Simulation summary

Compound  Symmetry  Method  Result  expt.
CuScTe2  No. 12  HSE06 + SOC  undoped conductivity over relaxation time (300 K) 0.00019 ×10¹⁸ per Ω m s; undoped conductivity over relaxation time (600 K) 0.056 ×10¹⁸ per Ω m s; undoped conductivity over relaxation time (900 K) 0.52 ×10¹⁸ per Ω m s  -
Cs2Th(AsO4)2  No. 141  DFT-r2SCAN  volume 19 Å³/atom  volume = 19.19 Å³/atom (293 K, diffraction)
BaAg2SnSe3S  No. 1  r2SCAN+rVV10  energy above hull 4 meV/atom; cohesive energy 3.78 eV/atom; density 5.69 g/cm³; formation energy with spin-orbit coupling -0.875 eV/atom  -
CeRu4As12  No. 204  DFT-r2SCAN  nearest neighbours (Ru–As) 2.45 Å; nearest neighbours (Ce–As) 3.24 Å  -